Simulation summary

anatase (TiO$_2$), -3% biaxial strain parallel to (001) | PBEsol (remark: without LO-TO splitting) | highest Γ-point phonon frequency: 692 cm-1 [experiment: unstrained TiO2 (anatase, I41/amd): highest zone-centre phonon = 639 cm⁻¹ (powder, Raman)]
ordered Hf$_{0.4}$Ti$_{0.6}$N [C2/m], biaxially strained by +2% in the (001) plane, cell otherwise fixed | r2SCAN | ⟨d$_{NN}$⟩: 2.162 Å | shortest bond length from N to its first coordination sphere: 2.138 Å | longest N bond length in the first coordination shell: 2.259 Å
LaIr$_3$ intermetallic [R$\bar{3}$m] | r2SCAN+rVV10 (remark: doubtful: the average over energy may be far from the value at the Fermi level itself, and can even change the other way) | DOS near E$_F$ (about ±0.4 eV): 0.801 states/eV per atom
lead tin oxide (PbSnO$_3$) [P4mm], same cell size and shape as PbTiO$_3$ | HSEsol | calculated direct gap E$_g$,dir: 3.903 eV [experiment: unstrained PbSnO3 (Fd-3m): band gap = 2.8 eV (powder, UV-vis diffuse reflectance)]
rock-salt AlSb [Fm-3m] | r2SCAN+D3(BJ) | heat of formation: 0.0 eV atom⁻¹ [experiment: AlSb (cubic, F-43m): formation enthalpy = -50.2 kJ/mol (298 K)]
SiC [Pmma] | rev-vdW-DF2 | V/N: 11 Å³ per atom [experiment: SiC (24-layer polytype, R3m): volume = 10.37 Å³/atom (diffraction)]
LiFeP2O7 [P21], -1% uniaxial strain along [001] | PBE (remark: not the ground state) | magnetization M: 0.5 μB per atom
B2 RuAl, +1.2% biaxial strain parallel to (001) | MACE-MPA-0 (machine-learned potential) | min. optical phonon freq. at Γ (imag. as negative): 272.1 cm-1
TaInPI, two-dimensional crystal | HSE03 | calculated bandgap: 0.0 eV
hexagonal Ni$_2$Si | revPBE | DOS near E$_F$ (about ±0.2 eV): 0.542 states/eV per atom
4H-ZnS [P63mc], started as P63mc (form 2) | PBEsol | calculated direct gap E$_g$,dir: 2.122 eV [experiment: band gap = 3.85 eV (4H)]
Mg$_2$HfGeO$_6$ [R3], +2.25% biaxial strain parallel to (0001) | PBEsol | calculated bandgap: 3.3 eV
defect chalcopyrite CdAl2Te4 [I-4], +3% biaxial strain in the (001) plane, other dimensions held | RPBE+D3 | electron effective mass: 0.20 m0
B2 MgTl [Pm-3m], +1.5% biaxial strain in the (001) plane | r2SCAN (remark: doubtful) | ΔE vs. the undeformed cell: 2.255 meV/atom
lead germanide (Pb$_5$Ge$_{11}$) [P3m1], biaxially strained by +3% in the (0001) plane, cell otherwise fixed | LDA (remark: doubtful: the k-mesh, or the interpolation on it, may be too coarse) | DOS near E$_F$ (about ±0.4 eV): 0.220 states/eV per atom
Ca$_3$Tb$_4$Mn$_4$Sn$_{13}$ intermetallic [P4/m] | PBE | heat of formation: -0.4 eV atom⁻¹
B2 TiRh [Pm$\bar{3}$m] | r2SCAN | DOS near E$_F$ (about ±0.2 eV): 1.349 states/eV per atom | avg. Fermi velocity v$_F$: 3.593 10⁵ m/s
MnFePd2 [I-4m2] | PBEsol | V/N: 13 Å³ per atom
Ta$_2$Mo$_3$Co$_3$ intermetallic [Amm2] | LDA | DOS near E$_F$ (about ±0.2 eV): 1.274 states/eV per atom
GePb4C5 [R3m] | rev-vdW-DF2 | D$_{calc}$: 9.469 g cm⁻³ | ⟨d$_{NN}$⟩: 2.188 Å | a-axis length: 2.964 Å | lattice constant c: 66.48 Å | mean first-shell distance ⟨R⟩ for the Pb site: 3.031 Å
WMoN2 [Pmm2] | LDA (remark: doubtful: it includes the strain energy of another functional's geometry) | heat of formation: -0.6 eV atom⁻¹
cassiterite (SnO$_2$) | PW91 | V/N: 13 Å³ per atom [experiment: volume = 11.91 Å³/atom (diffraction)]
InGe2SbS5, sheet | LAK | electron effective mass: 0.68 m0
WMoTe4 [P-6m2], +4.5% biaxial strain in the (0001) plane, other dimensions held | WC | electron effective mass: 0.69 m0